Calculated properties

Formula	Symmetry	System	Method	Remark	Result	observed
rhombohedral BiBaO3	-	under biaxial strain of +2.25% in the (11-20) plane	PET-MAD-S 1.6 (machine-learned potential)	doubtful: the cells may differ in a second way, such as a distortion that only some of them made, so their differences needn't come from the stated change	lowest optical phonon at the zone centre (negative if imaginary) 64.00 cm⁻¹	-
AgZrBa	No. 129	-	r²SCAN	-	calculated band gap 0.00 eV	-
rhombohedral Bi2Te3	R-3m	-	rVV10	-	volume 36.1 Å³ per atom	volume = 33.95 Å³/atom (diffraction)
Sc3N2	P-3m1	+1.5% biaxial strain in the (0001) plane, other dimensions held	v2-sregTM	-	density of states within about 0.2 eV of the Fermi level 0.328 states/eV per atom	-
WPt2	Immm	-	HSE	-	volume 15.0 Å³ per atom	-
GaCuY2	No. 225	-	HISS	-	elastic constant C44 50.75 GPa; Poisson's ratio (Hill average) 0.237; longitudinal speed of sound in a polycrystal 4.780 km/s; transverse speed of sound in a polycrystal 2.807 km/s; elastic Debye temperature 329.4 K	-
InAl3PAs3	Pmm2	-	GFN1-xTB (tight binding)	-	volume 22.8 Å³ per atom	-
CrMoNi8	P4/m	-	r²SCAN	-	lattice constant a 5.596 Å; lattice constant c 3.485 Å; density 9.396 g/cm³; mean distance to the nearest neighbour 2.462 Å	-
In3GaAsPSb2	Cm	-1% biaxial strain in the (001) plane	PET-OMAD-S (machine-learned potential)	-	lowest optical phonon at the zone centre (negative if imaginary) 33.39 cm⁻¹	-
InScY2N4	No. 99	-	r²SCAN	-	volume 13.5 Å³ per atom	-
Al2Cu2ZrY	No. 187	lattice parameters set to YZrCu2Ga2 values	GGA-PBEsol	without LO-TO splitting	top optical phonon 341 cm⁻¹	-
SnGe3O8	No. 71	-	r²SCAN	-	volume 10.0 Å³ per atom	-
Mn2W	No. 227	-	SevenNet-l3i5 (machine-learned potential)	-	lowest optical phonon at the zone centre (negative if imaginary) 78.96 cm⁻¹	-
GaLiSeS	No. 24	under biaxial strain of +1.5% in the (001) plane	QSGW	-	calculated band gap 4.69 eV	-
AsGaO2S	No. 99	-	rVV10	-	volume 15.0 Å³ per atom	-
PtCa2N2	No. 139	-	r²SCAN	-	resistivity from phonons at 300 K (in the basal plane) 62.10 μΩ cm; resistivity from phonons at 300 K (along c) 17.48 μΩ cm; electron-phonon coupling constant λ 0.240; electrons' mean free path at 300 K 5.708 nm	-